Computed values

Within r²SCAN, Cu2SrO3 (space group Cmmm) is found to have a lattice parameter a of 3.929 Å, a lattice constant b of 11.48 Å and a cell parameter along the c axis of 3.511 Å. Experimentally, it has a = 3.931, b = 11.563, c = 3.493 Å (powder, diffraction, on the paper's own axes).

Within r²SCAN, a sulfur-on-nitrogen substitution (S_N) (site 6 of 7) in Ga3In4N7 (space group Cm) (site fraction 1/21) is found to have a lattice parameter a of 5.902 Å, a lattice constant b of 3.407 Å, a cell parameter along the c axis of 19.84 Å, a ⟨dNN⟩ (dopant site, 4-fold coordination) of 2.477 Å and an atomic volume change ΔΩ/Ω0 of 3.043 %.

Within r²SCAN, a germanium-on-gallium substitution (Ge_Ga) (site 3 of 6) in AlGa6N2P5 (space group Cm) (site fraction 1/12) is found to have a lattice parameter a of 12.03 Å, a lattice constant b of 3.700 Å, a cell parameter along the c axis of 10.98 Å, a ⟨dNN⟩ (dopant site, 4-fold coordination) of 2.328 Å and an atomic volume change ΔΩ/Ω0 of 0.431 %.

A sulfur-on-nitrogen substitution (S_N) (site 4 of 6) in Al3Ga2ScN6 (space group P3m1) (site fraction 1/18) was studied in r²SCAN, where its lattice parameter a equals 3.216 Å, its cell parameter along the c axis equals 15.84 Å, its ⟨dNN⟩ (dopant site, 4-fold coordination) equals 2.313 Å and its atomic volume change ΔΩ/Ω0 equals 3.949 %.

Within r²SCAN, Au substituting for Ni in NbNi2Al (space group P4/mmm) (5% Au) is found to have a lattice parameter a of 2.788 Å, a cell parameter along the c axis of 6.714 Å, a ⟨dNN⟩ (dopant site, 13-fold coordination) of 2.738 Å and an atomic volume change ΔΩ/Ω0 of 1.577 %.

K substituting for Rb in Rb2LiAlH6 (space group Fm-3m) (1 in 8) was studied in r²SCAN, where its lattice parameter a equals 8.040 Å, its ⟨dNN⟩ (dopant site, 12-fold coordination) equals 2.804 Å and its atomic volume change ΔΩ/Ω0 equals -1.059 %.

Y3Au2Al3 (space group P-62m) was studied in r²SCAN, where its lattice parameter a equals 7.344 Å and its cell parameter along the c axis equals 3.840 Å.

An iridium-on-cobalt substitution (Ir_Co) (site 2 of 3) in Al5Ni4Co3Ti2 (space group P4mm) (with 16.7% iridium) was studied in r²SCAN, where its lattice parameter a equals 2.840 Å, its cell parameter along the c axis equals 21.13 Å, its ⟨dNN⟩ (dopant site, 8-fold coordination) equals 2.520 Å and its atomic volume change ΔΩ/Ω0 equals 1.649 %.

Within r²SCAN, Cd2RaSb2 (space group P-3m1) is found to have a lattice parameter a of 4.850 Å and a cell parameter along the c axis of 8.360 Å.

Within GGA-PBEsol, a palladium-on-rhodium substitution (Pd_Rh) in RhSmSr3O6 (space group R-3c) (site fraction 1/4) is found to have a lattice parameter a of 9.727 Å, a cell parameter along the c axis of 11.41 Å, a ⟨dNN⟩ (dopant site, 6-fold coordination) of 2.062 Å and an atomic volume change ΔΩ/Ω0 of 0.486 %.

Cu2Y2O5 (space group Pnma) was studied in r²SCAN, where its lattice parameter a equals 6.211 Å, its lattice constant b equals 11.14 Å and its cell parameter along the c axis equals 7.127 Å. Experiment gives Cu2Y2O5 (Pnma) a = 6.187, b = 11.207, c = 7.148 Å (diffraction, on the paper's own axes).

Within r²SCAN, K2HgGeSe4 (space group I-42m) is found to have a lattice parameter a of 8.047 Å and a cell parameter along the c axis of 6.925 Å.

A selenium-on-tellurium substitution (Se_Te) (next to 3 Cd and 1 Zn) in ZnCd5Te6 (space group I222) (site fraction 1/12) was studied in GGA-PBEsol, where its lattice parameter a equals 4.505 Å, its lattice constant b equals 7.650 Å, its cell parameter along the c axis equals 20.19 Å, its ⟨dNN⟩ (dopant site, 4-fold coordination) equals 2.652 Å and its atomic volume change ΔΩ/Ω0 equals -1.546 %.

Within r²SCAN, a lead-on-zirconium substitution (Pb_Zr) in TaTi2ZrN4 (space group P2/m) (site fraction 1/4) is found to have a lattice parameter a of 5.390 Å, a lattice constant b of 3.109 Å, a cell parameter along the c axis of 5.416 Å, a ⟨dNN⟩ (dopant site, 6-fold coordination) of 2.390 Å and an atomic volume change ΔΩ/Ω0 of 2.876 %.

A tellurium-on-zinc substitution (Te_Zn) in LN-type zinc metastannate (site fraction 1/8) was studied in r²SCAN, where its lattice parameter a equals 5.379 Å, its cell parameter along the c axis equals 14.17 Å, its ⟨dNN⟩ (dopant site, 3-fold coordination) equals 2.158 Å and its atomic volume change ΔΩ/Ω0 equals 4.709 %.

GaCuSrN (space group P4/nmm) was studied in r²SCAN, where its lattice parameter a equals 3.786 Å, its cell parameter along the c axis equals 9.574 Å, its mass per unit volume equals 5.685 g/cm3, its ⟨dNN⟩ equals 2.185 Å and its shortest interatomic contact equals 1.828 Å.

Within GGA-PBEsol, W substituting for V in Ta6NbVC4 (space group P3m1) (1 in 4) is found to have a lattice parameter a of 3.080 Å, a cell parameter along the c axis of 19.49 Å, a ⟨dNN⟩ (dopant site, 3-fold coordination) of 2.114 Å and an atomic volume change ΔΩ/Ω0 of 0.343 %.

Within r2SCAN+rVV10, a gallium-on-sulfur substitution (Ga_S) (site 3 of 8) in AsS2 (space group P21) (site fraction 1/16) is found to have a lattice parameter a of 7.114 Å, a lattice constant b of 10.11 Å, a cell parameter along the c axis of 8.085 Å, an average distance from the dopant site to its nearest neighbor of 2.285 Å and an atomic volume change ΔΩ/Ω0 of 1.289 %.

Within r²SCAN, a germanium-on-arsenic substitution (Ge_As) (site 4 of 5) in GaIn3As4 (space group Amm2) (site fraction 1/16) is found to have a lattice parameter a of 4.207 Å, a lattice constant b of 16.97 Å, a cell parameter along the c axis of 12.11 Å, a ⟨dNN⟩ (dopant site, 4-fold coordination) of 2.607 Å and an atomic volume change ΔΩ/Ω0 of 0.083 %.

Ni4MgCa2Sb3 (space group P-4m2) was studied in r²SCAN, where its lattice parameter a equals 4.313 Å and its cell parameter along the c axis equals 10.27 Å.

Zr substituting for Ir in MoIr3 (space group P63/mmc) (5.56% Zr) was studied in r²SCAN, where its lattice parameter a equals 5.531 Å, its cell parameter along the c axis equals 4.421 Å, its ⟨dNN⟩ (dopant site, 12-fold coordination) equals 2.784 Å and its atomic volume change ΔΩ/Ω0 equals 1.863 %.

Within r²SCAN, a copper-on-cobalt substitution (Cu_Co) (site 3 of 5) in NiPt2Co5 (space group R3m) (with 20% copper) is found to have a lattice parameter a of 2.606 Å, a cell parameter along the c axis of 50.49 Å, a ⟨dNN⟩ (dopant site, 12-fold coordination) of 2.576 Å and an atomic volume change ΔΩ/Ω0 of 0.895 %.

A cadmium-on-molybdenum substitution (Cd_Mo) in scheelite-type barium molybdate (space group I41/a) (site fraction 1/4) was studied in HSE, where its lattice parameter a equals 5.732 Å, its cell parameter along the c axis equals 13.02 Å, its ⟨dNN⟩ (dopant site, 4-fold coordination) equals 2.152 Å and its atomic volume change ΔΩ/Ω0 equals 5.687 %.

Within r²SCAN, SnSc4C2Se (space group P-6m2) is found to have a lattice parameter a of 3.443 Å and a cell parameter along the c axis of 13.55 Å.